Calculated properties

formula; space group; case; theory; remark; result; observed
InGa2Te2; R3m; -; DFT-LDA; without LO-TO splitting; highest Γ-point phonon frequency 145 cm-1; -
Cu3PSe4; P-43m; -; GGA-PBEsol; without LO-TO splitting; highest Γ-point phonon frequency 308 cm-1; -
HfAlSe; P4/nmm; -; optB88-vdW; -; ΔEf -0.81 eV atom⁻¹; -
rutile molybdenum dioxide; -; -; GGA-PBEsol; without LO-TO splitting; highest Γ-point phonon frequency 618 cm-1; MoO2 (monoclinic, P21/c): highest zone-centre phonon = 740 cm⁻¹ (film, Raman spectroscopy)
Rb2KInBr4; P2/m; -1% strain applied along the [001] axis; GGA-PBEsol; -; "ΔE vs. the undeformed cell 0.148 meV atom⁻¹; longitudinal stress in uniaxial tension (+) or compression (−) -0.126 GPa"; -
Eu2FeH6; Fm-3m; under biaxial strain of -1% in the (001) plane; HSE06 hybrid DFT; -; net spin moment 1.56 μB per atom; -
Cs2Y2MgZnSe6; Amm2; -; HSE06 hybrid DFT; -; calculated E_gap 3.26 eV; -
NiAlGe; F-43m; at 12 GPa; PET-OMAD-S (machine-learned potential); without LO-TO splitting; highest Γ-point phonon frequency 342 cm-1; -
W3Ta; P4/mmm; -; r2SCAN meta-GGA; -; calculated E_gap 0.00 eV; -
Ga3Al2AsSb4; Imm2; +1.5% strain applied along the [010] axis; PET-OMat-S (machine-learned potential); -; "ΔE vs. the undeformed cell 1.498 meV atom⁻¹; longitudinal stress in uniaxial tension (+) or compression (−) 1.108 GPa"; -
BeCd2Zn2Se5; Imm2; -; GGA-PBEsol; -; "transverse elastic wave velocity in the polycrystal 2.113 km s⁻¹; ΘD (elastic) 246.8 K"; -
MgCdSe2; R3m; -1.2% strain applied along the [0001] axis; HSE06 hybrid DFT; -; volume 27.5 Å³/atom; -
B3N2As; P3m1; 8 GPa; HSE06 hybrid DFT; -; calculated E_gap 0.00 eV; -
TiNiCuAl; P-6m2; -; HISS; -; volume 13.3 Å³/atom; -
In3AlSb4; P-4m2; -; B1WC; -; calculated E_gap 0.79 eV; -
Ti3Zr; Cmmm; -; HSE06 hybrid DFT; doubtful: it includes the strain energy of another functional's geometry; ΔEf 0.17 eV atom⁻¹; -
Ti2PdAu; Fm-3m; on the lattice of Sc2PdAu; DFT-LDA; -; "average DOS within approximately ±0.2 eV of the Fermi level 1.925 states/eV per atom; average band velocity magnitude at EF 2.312 10⁵ m/s; max. atomic spin moment ms 0.000 μB"; -
Mg2Sc2Cu4B; I4/mmm; -; HSE06 hybrid DFT; -; ΔEf -0.01 eV atom⁻¹; -
AlGaSe5; I-4; -; HSE06 hybrid DFT; -; volume 25.3 Å³/atom; -
Cs2MgH4; I4/mmm; -; AM05; -; volume 19.9 Å³/atom; Cs2MgH4 (Pnma): volume = 23.59 Å³/atom (diffraction)
SrNi2P2; I4/mmm; -; LAK; doubtful: it includes the strain energy of another functional's geometry; ΔEf -0.75 eV atom⁻¹; -
ZrIr5P; P4/mmm; -; vdW-DF3-opt2; -; calculated E_gap 0.00 eV; -
MgCd2Be2Te5; I-4m2; -; r2SCAN meta-GGA; -; ΔEf -0.57 eV atom⁻¹; -
Al6MoWCo4; I4/mmm; -; PBEsol+SOC; -; "average DOS within approximately ±0.4 eV of the Fermi level 0.665 states/eV per atom; max. atomic spin moment ms 0.026 μB"; -